Computed values

CSi8Sn (#8)
functional: PET-MAD-S 1.6 (machine-learned potential)
E_f: 0.20 eV per atom

Zn3Se2Te (Cc), (010) surface, 6.1 Å film
functional: PET-OMAD-S (machine-learned potential)
surface energy per unit area: 0.36 J m-2

IrMo5V6 (#71)
functional: DFT-r2SCAN
near-Fermi-level density of states (DOS, window half-width ≈ 0.4 eV): 0.559 states/eV per atom

Ta2CrSe6 (C2/m), sheet, 1 layer
functional: rVV10
work function: 4.99 eV

Au5Cu (#189), (10-10)-oriented surface, d_slab = 17.0 Å
functional: optB88-vdW
work function: 5.36 eV

MoO6UV (#8)
functional: DFT-PBEsol
E_f: -2.49 eV per atom

In3La3Rh2 (#189), (10-10)-oriented surface, d_slab = 6.6 Å
functional: r²SCAN+SOC
theoretical energy gap: 0.00 eV

Al4NbNi16Ta3 (#215)
functional: PET-OMat-S (machine-learned potential)
mean atomic volume: 12.4 Å3/atom

palladium(II) hexafluoropalladate(IV) (PdF3) (#150), Au_Pd (site 1 of 2), 1 of 9 replaced
functional: DFT-r2SCAN
a-axis length: 5.478 Å
c-axis length: 7.103 Å
average distance from the impurity site to the 6 nearest atoms: 2.143 Å
relative change in volume per atom: 0.373 %

Al2AuGaY3Zn2 (#38)
functional: DFT-PBEsol
E_f: -0.63 eV per atom

IrO4Sc (#14), (001)-oriented surface, d_slab = 10.5 Å
functional: DFT-PBEsol
near-Fermi-level density of states (DOS, window half-width ≈ 0.2 eV): 0.619 states/eV per atom

TmHg (Pm-3m)
functional: DFT-PBEsol
mean atomic volume: 24.7 Å3/atom
experimental value: volume 23.96 Å³/atom (diffraction)

AlHO3Sr2 (#107), Cd_Al, 1 of 9 replaced
functional: PET-OMAD-S (machine-learned potential)
substitutional energy: 5.91 eV

RaS4Sr3 (#65), neutral Vac_Ra, 32 atoms/cell
functional: DFT-r2SCAN
total magnetization of the cell: 1.98 μB
maximum atom-resolved spin moment: 0.254 μB

KTlCdSnTe4 (I222), (010) surface, 8.4 Å film
functional: DFT-PBEsol
E_vac − E_VBM: 5.52 eV

Hf2S10Sn2Zr (#8), nanosheet, 2 layers thick
functional: r²SCAN+D3(BJ)
avg. NN distance rNN: 2.534 Å
geometric thickness (center to center of the outermost atoms): 9.039 Å
mean interlayer spacing ⟨d⟩: 5.944 Å

CuGaZr (#187), neutral Cu_i, 36-atom cell, chemical potentials of the pure elements
functional: r²SCAN+D3(BJ)-ATM
formation energy: 0.80 eV

Al5Co4V (#123), (110)-oriented surface, d_slab = 7.9 Å
functional: r²SCAN+rVV10
near-Fermi-level density of states (DOS, window half-width ≈ 0.2 eV): 0.629 states/eV per atom

Ca4H7F (P-43m)
functional: DFT (LDA)
theoretical energy gap: 0.77 eV

layered lithium niobite
functional: DFT-HSE06
theoretical largest Eg near the Fermi energy: 2.408 eV
theoretical HOMO-LUMO gap: 2.408 eV

SZn2Zr4 (#12), (100)-oriented surface, d_slab = 4.4 Å
functional: vdW-DF3-opt2
theoretical energy gap: 0.00 eV

Ba2Sr2Pd (P4/mmm), neutral Sr vacancy (10-fold site), 30-atom cell, from the pure elements
functional: DFT-HSE06
remark: doubtful: it includes the strain energy of another functional's geometry
formation energy: 1.59 eV

Hg2MgTe3 (#44), (010)-oriented surface, d_slab = 13.8 Å
functional: PBEsol+D3(BJ)
remark: doubtful: it includes the strain energy of another functional's geometry
surface energy per unit area: 0.42 J m-2

cinnabar-type mercury(II) selenide, Bi_Hg, 1 of 12 replaced
functional: r²SCAN+SOC
remark: doubtful: it includes the strain energy of another functional's geometry
substitutional energy: 1.06 eV